Calculated properties

hybrid DFT (HSE06) predicts that CdBiAsO5 in P-1 (ε_biax = +1.5% in the (001) plane) has a calculated smallest direct gap of 4.589 eV.

hybrid DFT (HSE06) predicts that ordered Ga0.625Al0.375As in R3m (R3m-type order, 25% pairs of dissimilar atoms) has a calculated smallest direct gap of 1.723 eV and an energy relative to the R3m order with 38% unlike pairs of -0.597 meV/atom.

r2SCAN+D3(BJ) predicts that C7H10N2O2 in P-1 (pressure: 4 GPa) has a calculated smallest direct gap of 4.549 eV.

r2SCANh gives Cd6BeS3Te4 in R3m a calculated smallest direct gap of 1.030 eV.

PBE0 gives FeGaAl in I4mm (at 4 GPa) a calculated smallest direct gap of 2.161 eV.

GW (G₀W₀@r2SCAN) gives ordered CaS0.8Se0.2 in C2/m a calculated smallest direct gap of 4.717 eV.

HSE06+D3 gives CF4 phase II (ε_biax = +1.5% in the (001) plane) a calculated smallest direct gap of 11.81 eV, an energy relative to the unstrained cell of -0.169 meV/atom and a mean in-plane stress, positive in tension of 0.186 GPa.

LDA (VWN) gives a sheet of SnInSbTe4 a calculated smallest direct gap of 0.647 eV.

TPSS gives Cs2AgBiBr6 in Fm-3m (ε_biax = +2% in the (111) plane) a calculated smallest direct gap of 2.340 eV. In the lab, Cs2AgBiBr6 (Fm-3m) shows a smallest direct gap of 2.5 eV (film, optical absorption).

GW (G₀W₀@r2SCAN) gives a two-dimensional crystal of PbFBr a calculated smallest direct gap of 5.627 eV.

hybrid DFT (HSE06) predicts that Cd4ZnHgS6 in P1 has a calculated smallest direct gap of 1.917 eV.

r2SCANh gives ScAl5B2N8 in P3m1 a calculated smallest direct gap of 3.348 eV.